1. Pb2SSe (space group No. 166), ε_biax = +3% in the (0001) plane: TPSS volume 29 Å³ per atom
2. Pd2SrAs2 (space group No. 129): PBEsol volume 19 Å³ per atom
3. Zr2NTe (space group Pmm2): PBE volume 18 Å³ per atom
4. HgClI (space group P-4m2): PBE+D3(BJ) volume 34 Å³ per atom
5. TiGeSi (space group No. 15), uniaxial strain ε = +1% along [001]: PBE volume 15 Å³ per atom
6. Sn2GeSi (space group No. 115): r2SCAN+rVV10 volume 28 Å³ per atom
7. Co (space group Fm-3m): PBEsol volume 10 Å³ per atom; vs measured: volume = 11.13 Å³/atom (291 K, diffraction)
8. Ga6P5As (space group No. 156), ε_biax = +2% in the (0001) plane: revPBE volume 23 Å³ per atom
9. AlGaPSb (space group No. 160), ε_biax = -1.5% in the (0001) plane: MACE-MPA-0 (machine-learned potential) volume 25 Å³ per atom
10. Zr3SiO8 (space group No. 38): PBEsol volume 11 Å³ per atom
11. AlGa3P3As (space group No. 8), ε_biax = +2% in the (001) plane: PBE volume 22 Å³ per atom
12. MgCaNF (space group No. 119): PET-MAD-S 1.6 (machine-learned potential) volume 13 Å³ per atom
13. Pb3STe2 (space group No. 139): PBE volume 33 Å³ per atom
14. IrNi3Ge2Si2 (space group Pm): PBE volume 14 Å³ per atom
15. Mn2AsCl (space group No. 99), ε_biax = +1.2% in the (001) plane: rev-vdW-DF2 volume 20 Å³ per atom
16. NiFeMn (space group No. 107), uniaxial strain ε = +0.75% along [001]: MEAM (force field) (remark: not the ground state) volume 12 Å³ per atom
17. NbTa2C3 (space group No. 15): PBE volume 11 Å³ per atom
18. VZnCoGe2 (space group No. 51): PBE volume 15 Å³ per atom
19. Sb10Te3 (space group R-3m), -1.5% biaxial strain in the (0001) plane: PBEsol volume 30 Å³ per atom; vs measured: unstrained Sb10Te3 (R-3m): volume = 30.84 Å³/atom (293 K, diffraction)
20. AlGaN2 (space group No. 156), uniaxial strain ε = +3% along [0001]: revPBE+D3(BJ) volume 11 Å³ per atom
21. Nb3ZrSi4 (space group No. 6): PET-MAD-S 1.6 (machine-learned potential) volume 16 Å³ per atom
22. GaInSSe (space group No. 187), ε_biax = -0.75% in the (0001) plane: PET-OMAD-S+D3(BJ) (machine-learned potential) volume 23 Å³ per atom
23. Cu3TaAs2I2 (space group Cmm2), +1.5% biaxial strain in the (010) plane: PET-MAD-S 1.6 (machine-learned potential) volume 26 Å³ per atom
24. SnSiO4 (space group No. 31): rigid-ion Morse (force field) volume 10 Å³ per atom